Computed values

With HSE06 hybrid DFT, we obtain for MgAg2SiTe4 [I-42m] (-1% uniaxial strain along [110]) a mean lateral strain ε_lat of 0.348 %. With MACE-MPA-0 (machine-learned potential), we obtain for YTiPt6 [P4/mmm] a VRH shear modulus G of 87.72 GPa, a modulus of elasticity (Hill average) of 231.8 GPa, a stiffness matrix element C11 of 305.3 GPa, a stiffness matrix element C12 of 171.1 GPa, a stiffness matrix element C13 of 169.7 GPa and a stiffness matrix element C33 of 314.0 GPa. With PBEsol+DMFT, we obtain for PdNi2AsTe [P21/m] a largest long-lived d-shell local moment in the paramagnetic state of 0.098 μ_B, a maximum instantaneous local moment of a d shell of 0.994 μ_B and a quasiparticle mass enhancement 1/Z of 1.282. With r2SCAN meta-GGA, we obtain for Ga3BN3P [Cm] (at 3 GPa) a lattice parameter along the a axis of 11.83 Å, a b of 3.181 Å, a cell parameter along the c axis of 5.572 Å, a mass density of 5.225 g/cm³, a mean nearest-neighbor separation of 1.821 Å and a minimum first-shell coordination distance d_min of P of 1.929 Å. Calculations on Si2C3 [Imma] (+1.6% biaxial strain in the (010) plane) with rVV10 (remark: doubtful: the k-mesh, or the interpolation on it, may be too coarse) yield an electronic density of states near the Fermi level (within about 0.2 eV) of 0.234 states/eV per atom. With HSE12, we obtain for Y2AuZn3 intermetallic [P4mm] a lowest q = 0 optical phonon frequency ν_opt (minus sign if imaginary) of 64.10 cm⁻¹. With MACE-MPA-0 (machine-learned potential), we obtain for Co2PtNi intermetallic [Pmma] a VRH shear modulus G of 107.6 GPa, a modulus of elasticity (Hill average) of 278.4 GPa, a Voigt-Reuss-Hill Poisson ratio ν_VRH of 0.294, a polycrystalline longitudinal elastic wave velocity v_l of 5.414 km/s, a v_t (polycrystal) of 2.926 km/s and a θ_D from elastic constants of 421.5 K. With WC, we obtain for Ti5Ru6 intermetallic [Immm] (+2% biaxial strain in the (100) plane, other dimensions held) an electronic density of states near the Fermi level (within about 0.4 eV) of 0.746 states/eV per atom. Calculations on MgTiAg4 [Cmmm] with HSE06 hybrid DFT yield an electronic density of states near the Fermi level (within about 0.2 eV) of 0.329 states/eV per atom. With DFT-LDA, we obtain for barium calcium oxide (Ba3CaO4) [Cmmm] an electron effective mass m* of 0.51 mₑ. Calculations on zirconium trisulphide [P21/m] (+2.25% shear strain between [001] and [010]) with SCAN+rVV10 yield an electron effective mass m* of 0.77 mₑ. With DFT (PBEsol), we obtain for gadolinium gold aluminum germanide (GdAuAl4Ge2) [R-3m] a mean atomic volume of 19.6 Å³ per atom. Calculations on PbCd3Se3Te [Pmm2] with r2SCAN meta-GGA yield a mean atomic volume of 33.0 Å³ per atom. Calculations on Sr3Ge2O7 [I4/mmm] with r2SCAN meta-GGA yield an electron effective mass m* of 0.37 mₑ. Calculations on a 2D sheet of Ge2S3Te with DFT (PBEsol) yield an electronic density of states near the Fermi level (within about 0.2 eV) of 0.265 states/eV per atom. With DFT (PBEsol), we obtain for chromium tin oxide (CrSnO2) [P63/mmc] (spins parallel) a maximum local spin moment of 2.833 μ_B, an electronic density of states near the Fermi level (within about 0.4 eV) of 0.169 states/eV per atom and a DOS spin polarization near E_F of 37.96 %. With HSE06 hybrid DFT, we obtain for AgAl5 intermetallic [P-3m1] an electronic density of states near the Fermi level (within about 0.2 eV) of 0.329 states/eV per atom. Calculations on Ag3In2 intermetallic [P-3m1] with M06-SX yield an electronic density of states near the Fermi level (within about 0.2 eV) of 0.217 states/eV per atom. Calculations on Au8Zn2Ga [C2/m] with PET-MAD-S 1.6 (machine-learned potential) yield a VRH shear modulus G of 14.64 GPa, a modulus of elasticity (Hill average) of 41.91 GPa, a Voigt-Reuss-Hill Poisson ratio ν_VRH of 0.431, a polycrystalline longitudinal elastic wave velocity v_l of 2.781 km/s, a v_t (polycrystal) of 0.967 km/s and a θ_D from elastic constants of 127.0 K. Calculations on C6H28N6S6Si2 [P-1] with mBEEF (remark: doubtful) yield a directional harmonic mean hole mass ⟨1/m_h*⟩⁻¹ of 5.729 mₑ. Calculations on nickel iridium palladium germanide (Ni4IrPdGe2) [P-4m2] with DFT (PBEsol) yield a mean atomic volume of 12.2 Å³ per atom. Calculations on AgH4WNS4 [I-4] with HSE06+D3 yield a calculated VBM–CBM gap of 2.54 eV. Calculations on TiWIrCu intermetallic [Pm] with r2SCAN meta-GGA yield a mass density of 13.97 g/cm³, a mean nearest-neighbor separation of 2.614 Å, a lattice parameter along the a axis of 5.759 Å, a b of 3.402 Å, a cell parameter along the c axis of 5.916 Å and a lattice angle β of the conventional cell of 90.45 °. With AM05, we obtain for NiAs-type PtSb an enthalpy of formation of -0.42 eV/atom. When it is measured, the formation enthalpy is -0.545 eV/atom (298.15 K, direct synthesis calorimetry). With SCAN+rVV10, we obtain for Mg2Ni10As3P [C2] (+3% biaxial strain in the (010) plane) an electronic density of states near the Fermi level (within about 0.4 eV) of 0.609 states/eV per atom. With DFT (PBEsol), we obtain for Cu7Ag intermetallic [Fm-3m] (on the lattice of Pd7Ag) (remark: doubtful) a VRH shear modulus G of 27.84 GPa, a modulus of elasticity (Hill average) of 69.22 GPa, a stiffness matrix element C44 of 38.62 GPa, a Voigt-Reuss-Hill Poisson ratio ν_VRH of 0.243, a polycrystalline longitudinal elastic wave velocity v_l of 3.251 km/s and a v_t (polycrystal) of 1.893 km/s. With HSE06 hybrid DFT, we obtain for Cu3Ga intermetallic [Pm-3m] a mean atomic volume of 12.6 Å³ per atom. With r2SCAN meta-GGA, we obtain for Sn3Pb intermetallic [I-42d] a calculated VBM–CBM gap of 0.00 eV. With DFT-LDA, we obtain for Zr3Bi2P [Cmcm] (remark: doubtful: it includes the strain energy of another functional's geometry) an enthalpy of formation of -0.74 eV/atom. With r2SCAN meta-GGA, we obtain for indium tin selenide (In2SnSe) [Amm2] an enthalpy of formation of -0.25 eV/atom. With MACE-MPA-0 (machine-learned potential), we obtain for Sc4SiGeS2 [P2/m] a lowest q = 0 optical phonon frequency ν_opt (minus sign if imaginary) of 99.33 cm⁻¹. Calculations on YLuZr6Cu4 intermetallic [I4mm] with DFT (PBEsol) yield a bulk modulus K of 100 GPa.